- InGaAlSb<sub>3</sub> (No. 44): LDA volume 29.9 Å³/atom
- LaSe2 (Immm): r2SCAN volume 29.8 Å³/atom
- Nb<sub>3</sub>N (No. 187): rMS-RPBEl volume 14.9 Å³/atom
- ScIr<sub>2</sub>In (No. 225): r2SCAN volume 16.6 Å³/atom
- RbSbTe2 (R-3m): PET-OMat-S (machine-learned potential) volume 38.4 Å³/atom
- BiAsSeTe<sub>2</sub> (No. 166): LDA volume 28.2 Å³/atom
- AlPS4 (I222): HSE06+D3 volume 26.1 Å³/atom; vs expt.: AlPS4 (P222): volume 23.99 Å³/atom (diffraction)
- RbNaLiAs (R3m): r2SCAN volume 30.5 Å³/atom